Task: estimate the MS-PBEl result for ScNbSe4 in C2/m, no. 12 (remark: doubtful: it includes the strain energy of another functional's geometry).
Answer: formation energy per atom -0.94 eV per atom

Q: What does r2SCAN meta-GGA give for MoPt5 in Cmmm, no. 65 (remark: without LO-TO splitting)?
A: The top zone-centre optical mode is 194 cm^-1.

Q: What does HSE06+D3(BJ) give for K2ThBr6 in P-31m, no. 162 (uniaxial [11-20] strain of -2%)?
A: The V/N is 37.5 A^3/atom.

Experiment gives unstrained Ba2SiO4 (Pnma) a refractive index of 1.83 (at 589 nm, greatest principal value, immersion).
Task: estimate the r2SCAN meta-GGA result for barium orthosilicate in Fddd, no. 70 (constrained to the Sr2SiO4 lattice).
Answer: min. optical phonon freq. at Γ (imag. as negative) -55.24 cm^-1, ⟨ε∞⟩ 3.308 and isotropically averaged refractive index n(λ → ∞) 1.819

Task: estimate the r2SCAN meta-GGA result for Fe6CoNi2Si3 in Imm2.
Answer: V/N 11.0 A^3/atom

Task: estimate the DFT (PBEsol) result for Rb3ZnF6 in P-1, no. 2 (constrained to the K3ZnF6 lattice).
Answer: min. optical phonon freq. at Γ (imag. as negative) 45.62 cm^-1

Q: What does vdW-DF-cx give for Pt2Pb3Se2Te3 in R3m, no. 160?
A: The calculated energy band gap is 0.00 eV.

Q: What does DFT (PBEsol) give for Zn2TiGeO6 in R3?
A: The min. optical phonon freq. at Γ (imag. as negative) is 101.9 cm^-1.

Task: estimate the r2SCAN+rVV10 result for Zr2WS6 in C2/m, no. 12.
Answer: V/N 21.0 A^3/atom

Task: estimate the GFN1-xTB (tight binding) result for Ga5AlN6 in Cmmm, no. 65 (under biaxial strain of +2% in the (001) plane).
Answer: E(ε) − E(0) 6.132 meV per atom and mean in-plane normal stress in the tension-positive convention 4.152 GPa

In experiments on CaMg2Sb2 (P-3m1), the density is 3.95 g/cm³ (Al2CaSi2 type, direct density measurement) and a = 4.66, c = 7.58 Å (CaAl2Si2 type, trigonal, literature diffraction).
Q: What does r2SCAN meta-GGA give for CaMg2Sb2 in P-3m1?
A: The mass density is 3.876 g/cm^3, the mean NN distance is 2.932 angstrom, the lattice parameter a is 4.660 angstrom, the unit-cell parameter c is 7.567 angstrom and the mean Sb–neighbor distance (7 nearest neighbors) is 3.038 angstrom.

Q: What does DFT (PBEsol) give for ordered Hg0.25Mg0.75Se in Amm2, no. 38?
A: The V/N is 26.8 A^3/atom.

Task: estimate the DFT (PBEsol) result for Nb3C2 in R-3c, no. 167.
Answer: ρ(300 K) 41.8 μΩ·cm

Q: What does MACE-MPA-0 (machine-learned potential) give for Ti3InO in Pm-3m?
A: The V/N is 14.8 A^3/atom.

Task: estimate the r2SCAN meta-GGA result for copper germanide in Pm-3m, no. 221.
Answer: electron-phonon mass enhancement parameter λ 0.332 and conduction-electron mean free path at 300 K 12.94 nm

Q: What does DFT (PBEsol) give for ZrHfCN in I-4m2?
A: The V/N is 12.0 A^3/atom.